Computed values

In the lab, Mn3Sn2 (Pnma) shows an ordered moment of 2.3 μB (powder, for Mn, neutron diffraction at low temperature).
Task: estimate the r2SCAN result for orthorhombic Mn3Sn2 (space group Pnma).
Answer: mean density of states in a window of roughly ±0.4 eV centred on EF 0.595 states/eV per atom, spin polarization near the Fermi level -44.47 % and highest spin magnetic moment among all atomic sites 3.809 μB

Q: What does PBEsol give for TiIr2Al (space group Fm-3m)?
A: The unit-cell edge length a is 6.088 Å, the ρ_calc is 13.52 g/cm3 and the nearest-neighbor distance averaged over all atoms is 2.636 Å.

Task: estimate the PBEsol result for hexagonal RhAl3 (space group P6_3/mmc).
Answer: heat of formation -0.64 eV per atom

Q: What does r2SCAN+rVV10 give for orthorhombic CrNi3As2 (space group Ibam)?
A: The mean density of states in a window of roughly ±0.4 eV centred on EF is 0.711 states/eV per atom, the spin polarization near the Fermi level is -13.04 % and the highest spin magnetic moment among all atomic sites is 2.395 μB.

Task: estimate the r2SCAN-L result for tetragonal YFe2Al2 (space group I4/mmm) (AFM, alternating (110) planes).
Answer: net spin moment 0.00 μB per atom

Task: estimate the Stillinger-Weber (force field) result for tetragonal Hg3SeTe2 (space group I-4m2) (pressurized to 4 GPa) (remark: without LO-TO splitting).
Answer: maximum zone-center phonon frequency (no LO-TO splitting) 219 cm⁻¹

In experiments on V (Im-3m), the band gap is 0 eV (a metal, no gap).
Task: estimate the MS2 result for cubic V (space group Pm-3n).
Answer: computed Eg 0.00 eV

Task: estimate the HSE06 result for rhombohedral HfNbMoS6 (space group R3) (remark: not the ground state).
Answer: computed Eg 0.00 eV

Q: What does PBEsol give for monoclinic AuAg2Te2 (space group C2/m)?
A: The unit-cell edge length a is 11.67 Å, the lattice parameter b is 4.981 Å, the c is 9.190 Å, the ρ_calc is 9.540 g/cm3, the nearest-neighbor distance averaged over all atoms is 2.746 Å and the lattice parameter β (conventional cell) is 119.5 degrees.

Q: What does r2SCAN give for tetragonal Mn3Pt12Cu (space group P4/mmm)?
A: The net spin moment is 0.84 μB per atom.

Task: estimate the MS-PBEl result for LaFeSi3 (space group I4mm) (-4.5% uniaxial strain along [110], other dimensions held).
Answer: computed Eg 0.00 eV

Task: estimate the GW (G0W0 from PBEsol) result for monoclinic TiGeO4 (space group Cm).
Answer: computed smallest direct gap 5.103 eV

Q: What does GW (G0W0 from r2SCAN) give for Li2TiF6 (space group P42/mnm) (+1.6% biaxial strain in the (100) plane)?
A: The computed smallest direct gap is 8.781 eV.

Task: estimate the r2SCAN result for triclinic WMo2 (space group P-1) (pressurized to 15 GPa).
Answer: computed Eg 0.00 eV

Task: estimate the PBEsol+DMFT result for orthorhombic V2NiAl2B2 (space group Cmmm).
Answer: maximum dynamically screened moment of a d shell in the paramagnetic state 0.261 μB, largest instantaneous d-electron local moment 1.821 μB and mass enhancement m*/m 1.262

Q: What does DD-RSH-CAM give for tetragonal Li4HfS4 (space group I-42m)?
A: The computed Eg is 5.04 eV.

Task: estimate the vdW-DF-cx result for Hf3S5Te (space group P31m).
Answer: average electron effective mass 0.51 m₀

Task: estimate the GFN1-xTB (tight binding) result for orthorhombic InBi3Se2Te4 (space group Imm2) (remark: doubtful: it relaxed to a cell whose proportions differ from the given one's by over 8%).
Answer: V/N 27.9 Å³/atom

Q: What does HSE06 give for trigonal Li3YAs2 (space group P-3m1) (remark: without LO-TO splitting)?
A: The maximum zone-center phonon frequency (no LO-TO splitting) is 448 cm⁻¹.

Task: estimate the PBEsol result for tetragonal WSb2 (space group I4/mcm).
Answer: V/N 20.6 Å³/atom

Q: What does r2SCAN give for monoclinic Sc4GeSe3 (space group P2/c) ((001)-plane biaxial strain: -3%)?
A: The mean density of states in a window of roughly ±0.4 eV centred on EF is 0.399 states/eV per atom, the strain energy is 17.58 meV per atom and the average in-plane normal stress (+ tensile, − compressive) is -4.583 GPa.

Q: What does PBEsol give for monoclinic Zr2Ta2C3 (space group C2/m) ([001], [010] shear strain component = +3%)?
A: The mean density of states in a window of roughly ±0.2 eV centred on EF is 0.288 states/eV per atom, the strain energy is 6.170 meV per atom and the shear stress component is 4.922 GPa.

Q: What does SOGGA give for monoclinic Ag4InGa5 (space group Cm)?
A: The V/N is 18.6 Å³/atom.

Q: What does PBEsol+D3(BJ) give for C12H8AgN5O3 (space group C2)?
A: The average electron effective mass is 2.60 m₀.

Task: estimate the r2SCAN+rVV10 result for trigonal WSn2S5Se (space group P3m1).
Answer: V/N 21.8 Å³/atom

Q: What does BLYP give for monoclinic Ta4InGa (space group C2/m) (remark: doubtful: it includes the strain energy of another functional's geometry)?
A: The heat of formation is 0.15 eV per atom.

Q: What does LAK give for cubic Ba2IrPtS6 (space group Fm-3m)?
A: The V/N is 23.1 Å³/atom.

Q: What does r2SCAN give for orthorhombic Sc3In2N5 (space group Immm) ((100)-plane biaxial strain: -1.5%) (remark: without LO-TO splitting)?
A: The maximum zone-center phonon frequency (no LO-TO splitting) is 623 cm⁻¹.

Task: estimate the r2SCAN result for tetragonal BaAuZn2Ga (space group I4mm).
Answer: bulk modulus B0 60 GPa

Q: What does HSE06 give for rhombohedral Al4BNP4 (space group R3m)?
A: The computed smallest direct gap is 1.288 eV.

Task: estimate the HSE06 result for trigonal TaMoSi2C4 (space group P3m1).
Answer: mean density of states in a window of roughly ±0.4 eV centred on EF 0.292 states/eV per atom

Task: estimate the N12 result for tetragonal CuNi2VS4 (space group P-42m) (remark: doubtful: the average over energy may be far from the value at the Fermi level itself, and can even change the other way).
Answer: mean density of states in a window of roughly ±0.2 eV centred on EF 0.834 states/eV per atom